| compound | symmetry | system | experiment | functional | remark | result |
|---|---|---|---|---|---|---|
| Zn2SSe | P3m1 | +3% uniaxial strain along [11-20] | - | DFT (PBEsol) | - | volume 21.0 Å³/atom |
| β-tin nitride | - | +3% [0001] uniaxial strain | - | DFT (PBE) | - | mean transverse strain -0.805 % |
| CdHgZn3S5 | R3m | -1.5% biaxial strain in the (11-20) plane | - | SevenNet-0 (machine-learned potential) | - | energy relative to the unstrained cell 3.027 meV/atom; mean in-plane stress, positive in tension -1.414 GPa |
| Cs1 O8 P2 Sb1 | P-3 | -0.8% [0001] uniaxial strain | - | optB88-vdW | - | hole mass (harmonic mean over directions) 2.458 m_e; energy relative to the unstrained cell 0.058 meV/atom; uniaxial stress, positive in tension -0.074 GPa |
| Na2EuIn4 | Cmcm | - | - | PBE+U | - | net magnetic moment 0.00 μB/atom |
| Hg1 Se1 Te5 Zn5 | P3m1 | - | - | PET-MAD-S 1.6 (machine-learned potential) | - | elastic constant C44 18.95 GPa |
| O2 Sn1 Zn1 | P4mm | at 1 gigapascals | - | PBE+D3+U | doubtful | hole mass (harmonic mean over directions) 0.894 m_e |
| silicon carbide | Pmma | at 4 gigapascals | SiC (R3m) at ambient pressure: volume 10.33 Å³/atom (diffraction) | r2SCAN+D4 | - | volume 10.3 Å³/atom |
| SnPbSi | Cm | - | - | DFT (r2SCAN) | doubtful: it includes the strain energy of another functional's geometry | formation energy 0.29 eV/atom |
| HgZnTe2 | R3m | +2.4% biaxial strain in the (0001) plane | - | DFT (PBEsol) | - | energy relative to the unstrained cell 8.623 meV/atom; mean in-plane stress, positive in tension 1.843 GPa |
| β-Si3N4 | P63/m | - | Si3N4 (c (cubic), Fd-3m): band gap 4.8 eV | PBE+D3(BJ) | - | computed smallest direct gap 4.412 eV |
| Al1 Ga1 In2 N4 | I-4 | (001) in-plane biaxial strain of +3%, no out-of-plane cell relaxation | - | DFT (PBEsol) | - | energy relative to the unstrained cell 24.05 meV/atom; mean in-plane stress, positive in tension 9.486 GPa |
| Cl1 N1 Tl2 | Pmn21 | - | - | rev-vdW-DF2 | - | volume 24.0 Å³/atom |
| Ag1 Cu4 Ni1 Sn2 | Amm2 | -0.5% isotropic strain within the (100) plane | - | DFT (PBEsol) | - | longest distance from Ni to its first shell of neighbours 2.842 Å; strain normal to the (100) plane 0.514 % |
| Ba1 Bi2 Ni2 O1 | P4/mmm | - | - | DFT (PBE) | doubtful | volume 21.4 Å³/atom |
| C2 Ga1 V1 | P63mc | - | - | RPBE | - | hole mass (harmonic mean over directions) 0.545 m_e |